First-principles data

With SevenNet-0 (machine-learned potential), we obtain for BaTiO2S (space group Pm, no. 6) a modulus of rigidity (Hill average) of 27.85 GPa, a Hill-averaged Young's modulus of 72.93 GPa, a VRH Poisson's ratio of 0.309, a longitudinal sound speed in the polycrystalline material of 4.726 km s⁻¹, a polycrystalline shear wave velocity of 2.484 km s⁻¹ and a θ_D^el of 313.6 K.
Calculations on ordered Ga0.5Al1.5O3 (space group R-3, no. 148) (-1% uniaxial strain along [11-20]) with PBE yield a CBM effective mass of 0.36 m₀.
Calculations on CuAl3 (space group P4/mmm, no. 123) with r2SCAN yield an average volume per atom of 15 A^3/atom.
With PBE0@PBE, we obtain for GaAl2B3N6 (space group Cm) (+1.5% uniaxial strain along [010], other dimensions held) a calculated band-gap energy of 3.7 eV.
With PBE, we obtain for ordered Sc0.8In0.2N (space group I4/m, no. 87) (-2.4% biaxial strain in the (100) plane, other dimensions held) (remark: doubtful) a strain energy per atom of 21.75 meV atom⁻¹.
With PBE, we obtain for Cd4S2SeTe (space group P3m1) (remark: without LO-TO splitting) a highest phonon wavenumber at q = 0 (without LO–TO splitting) of 271 cm-1.
Calculations on Hg2SeTe (space group P3m1) with PBE0 (remark: doubtful: the cells may be in different spin or electronic states, so their differences needn't come from the stated change) yield a calculated band-gap energy of 0.6 eV.
Calculations on Ta2TiVC4 (space group C2/m, no. 12) with optB86b-vdW yield a density of states within about 0.2 eV of the Fermi energy of 0.418 states/eV per atom.
With PET-OMAD-S (machine-learned potential), we obtain for ordered GaP0.75Sb0.25 (space group Amm2, no. 38) (+0.5% uniaxial strain along [100]) an average volume per atom of 22 A^3/atom.
Calculations on PtCu (space group C2/m) (R-3m order) with PBEsol yield an average volume per atom of 13 A^3/atom.
Calculations on CdZnSeTe (space group P3m1, no. 156) (+0.75% biaxial strain in the (11-20) plane) with LDA yield an average volume per atom of 28 A^3/atom.
With r²SCAN+rVV10, we obtain for MnFe6Co (space group P4/mmm, no. 123) (P4/mmm order with 100% unlike pairs) a net magnetic moment μ of 2.6 Bohr magnetons per atom.
Calculations on LaPbAlTiO6 (space group P42/mmc, no. 131) (-1% biaxial strain in the (001) plane) with mBJ (remark: doubtful: the result may have an error that comes from the set-up or the analysis) yield a CBM effective mass of 1.81 m₀.
With LDA, we obtain for Hf2ZrSnS8 (space group P-42m, no. 111) (at 5 GPa) a cell parameter a of 6.065 angstrom, a c of 6.108 angstrom, a mass density of 6.085 g cm⁻³, a mean NN distance of 2.453 angstrom and an average distance from the Sn site to its 4 nearest neighbors of 2.383 angstrom.
With PET-OMat-S (machine-learned potential), we obtain for ZrNiGeSi (space group Pmn21, no. 31) a bulk modulus B_0 of 101 GPa.
Calculations on ordered WS1.75Se0.25 (space group P3m1, no. 156) (-3% uniaxial strain along [11-20], other dimensions held) with HSE06@PBE yield a calculated band-gap energy of 1.3 eV.
With r2SCAN, we obtain for PtBi2 (space group P31m, no. 157) (-1.5% biaxial strain in the (0001) plane) a cell parameter a of 6.529 angstrom, a c of 6.477 angstrom, a mass density of 12.77 g cm⁻³, a mean NN distance of 2.786 angstrom, a shortest Bi–neighbor distance in the first coordination shell of 2.748 angstrom and a longest Bi–X distance (X = first-shell neighbor) of 2.845 angstrom. As measured, unstrained PtBi2 (pyrite, Pa-3) has a density of 13.526 g/cm³ (298 K). As measured, unstrained PtBi2 (trigonal layered, noncentrosymmetric P31m) has a = 6.571, c = 6.171 Å (single crystal, single-crystal X-ray diffraction).
Calculations on Hf2WTiO8 (space group Cmm2, no. 35) (-3.6% uniaxial strain along [001], other dimensions held) with optB88-vdW yield a density of states within about 0.4 eV of the Fermi energy of 0.367 states/eV per atom, a spin polarisation of the electronic states near the Fermi level of 39.19 % and a highest spin moment of any atom of 0.867 μ_B.
With SevenNet-0 (machine-learned potential), we obtain for Ca2OBr2 (space group Cmmm) (remark: without LO-TO splitting) a highest phonon wavenumber at q = 0 (without LO–TO splitting) of 399 cm-1.
With MACE-MPA-0 (machine-learned potential), we obtain for BaSrAs (space group Imm2) a lowest optical phonon frequency at Γ (imaginary shown as negative) of 27.96 cm-1.
With LDA, we obtain for a sheet of NbReS4 (+0.8% biaxial strain in its plane) an ionization potential (IP) of 5.9 eV.
Calculations on InAl2BSb4 (space group R3m, no. 160) with PET-MAD-S 1.6 (machine-learned potential) yield a ΔE_f of 0.1 eV per atom.
With MACE-MPA-0 (machine-learned potential), we obtain for Rh3Si2 (space group P-3m1, no. 164) an average volume per atom of 14 A^3/atom.
With PBEsol, we obtain for Ag6MnO4 (space group P63mc, no. 186) a mass density of 7.903 g cm⁻³, a mean NN distance of 2.025 angstrom, a cell parameter a of 8.530 angstrom, a c of 5.110 angstrom and an average distance from the Ag site to its 3 nearest neighbors of 2.556 angstrom.
Calculations on Ge2Au2Te5 (space group P-3m1) with optB88-vdW (remark: doubtful) yield a density of states within about 0.2 eV of the Fermi energy of 0.431 states/eV per atom.
Calculations on SnCSi2O8 (space group Cmmm, no. 65) with HSEsol yield a calculated band-gap energy of 3.6 eV.
With PET-MAD-S 1.6 (machine-learned potential), we obtain for InAl3N4 (space group Cm) (+3% uniaxial strain along [010], other dimensions held) a strain energy per atom of 11.02 meV atom⁻¹ and an axial stress under uniaxial loading (tensile positive) of 9.825 GPa.
Calculations on Cr3Si-type Nb3Rh with PBEsol yield a cell parameter a of 5.105 angstrom, a mass density of 9.524 g cm⁻³ and a mean NN distance of 2.628 angstrom. When it is measured, a = 5.115 Å (A15, quenched from 1000 C, X-ray diffraction).
With PBE, we obtain for Cs2MnFeS4 (space group Imm2, no. 44) (-3% biaxial strain in the (001) plane, other dimensions held) (remark: not the ground state; doubtful) a density of states within about 0.2 eV of the Fermi energy of 0.315 states/eV per atom and a spin polarisation of the electronic states near the Fermi level of 8.61 %.
With CHGNet 0.3.0 (machine-learned potential), we obtain for rock-salt CsCl (-1% uniaxial strain along [111]) an average volume per atom of 45 A^3/atom. In experiments on unstrained CsCl (Fm-3m), the volume is 43.24 Å³/atom (diffraction).
Calculations on IrMn (space group P4/mmm, no. 123) (-1.5% uniaxial strain along [110]) with LDA yield a cell parameter a of 2.595 angstrom, a c of 3.600 angstrom, a mass density of 16.93 g cm⁻³, a mean NN distance of 2.557 angstrom, a shortest Mn–neighbor distance in the first coordination shell of 2.557 angstrom and a longest Mn–X distance (X = first-shell neighbor) of 2.595 angstrom. Measurements on unstrained IrMn (P4/mmm) find a = 2.726, c = 3.643 Å (diffraction).
Calculations on a 2D sheet of ordered WSe1.5Te0.5 (+1.5% uniaxial strain in its plane, at right angles to a shortest lattice vector) with PBEsol (remark: doubtful) yield an ionization potential (IP) of 5.2 eV.